{"compound": "GaN", "method": "AM05", "volume [Å³ per atom]": 11.5, "measured": "volume 11.52 Å³/atom (diffraction)"}
{"compound": "ordered GeS0.375Se0.625", "space_group": "C2/m, No. 12", "method": "GGA-PBE", "volume [Å³ per atom]": 21.6}
{"compound": "In4Ga3AlN8", "space_group": "Pm", "system": "-2% biaxial strain in the (001) plane", "method": "GGA-PBE", "lattice constant a [Å]": 7.847, "lattice constant b [Å]": 3.302, "lattice constant c [Å]": 8.232, "density [g/cm³]": 6.298, "mean distance to the nearest neighbour [Å]": 2.006, "shortest distance from Al to its first shell of neighbours [Å]": 1.897}
{"compound": "ordered Mg0.5Cd0.5Te", "space_group": "P4/mmm, No. 123", "method": "DFT-LDA", "lattice constant a [Å]": 4.173, "lattice constant c [Å]": 5.909, "density [g/cm³]": 6.324, "mean distance to the nearest neighbour [Å]": 2.951, "shortest distance from Mg to its first shell of neighbours [Å]": 2.951, "longest distance from Mg to its first shell of neighbours [Å]": 2.955}
{"compound": "In3ScO6", "space_group": "R3, No. 146", "system": "in the In3GaO6 lattice", "method": "GGA-PBE", "mean distance to the nearest neighbour [Å]": 2.097, "mean distance from the Sc site to its 6 nearest neighbours [Å]": 2.123}
{"compound": "Tl4Ga4SSe7", "space_group": "Pm", "system": "+1% biaxial strain in the (001) plane", "method": "rev-vdW-DF2", "volume [Å³ per atom]": 27.8}
{"compound": "MgPb", "space_group": "P4/mmm, No. 123", "system": "(001) in-plane biaxial strain of +1.2%", "method": "DFT-LDA", "volume [Å³ per atom]": 25.0}
{"compound": "PtPdSi", "space_group": "F-43m, No. 216", "system": "(001) in-plane biaxial strain of -1.5%", "method": "GGA-PBEsol", "remark": "doubtful", "energy relative to the unstrained cell [meV/atom]": -0.040}
{"compound": "ordered GeS0.25Se0.25Te0.5", "space_group": "Pm, No. 6", "method": "rev-vdW-DF2", "shortest distance from Te to its first shell of neighbours [Å]": 2.775, "longest distance from Te to its first shell of neighbours [Å]": 2.837}
{"compound": "PbAl2HfO6", "space_group": "R32, No. 155", "method": "HSE06@PBE", "calculated band gap [eV]": 3.69}
{"compound": "CsPbClI2", "space_group": "Pmmm, No. 47", "method": "GW (G0W0 from PBE)", "calculated smallest direct gap [eV]": 3.572}
{"compound": "ordered SnS1.5Se0.5", "space_group": "Ima2, No. 46", "method": "GGA-PBEsol", "lattice constant a [Å]": 7.475, "lattice constant b [Å]": 10.46, "lattice constant c [Å]": 7.351, "density [g/cm³]": 4.769, "mean distance to the nearest neighbour [Å]": 2.594, "shortest distance from Sn to its first shell of neighbours [Å]": 2.572}
{"compound": "Rb2InScSe4", "space_group": "I-42m, No. 121", "method": "AM05", "bulk modulus [GPa]": 20}
{"compound": "YScPb", "space_group": "I4/mmm, No. 139", "system": "(001) in-plane biaxial strain of -0.75%", "method": "GGA-PBE", "strain normal to the (001) plane [%]": 0.338}
{"compound": "Sc4Al3N7", "space_group": "R-3m", "system": "-4.5% biaxial strain in the (0001) plane", "method": "LAK", "calculated band gap [eV]": 0.86}
{"compound": "Pd", "space_group": "Fm-3m", "method": "PET-MAD-S 1.6 (machine-learned potential)", "longitudinal speed of sound in a polycrystal [km/s]": 4.368, "transverse speed of sound in a polycrystal [km/s]": 1.813, "elastic Debye temperature [K]": 248.2, "measured": "longitudinal speed of sound 4540 m/s (fcc, 293 K), transverse speed of sound 1900 m/s, or 1.9 km/s (fcc), Debye temperature 275 K (from elastic constants, elastic constants extrapolated to 0 K)"}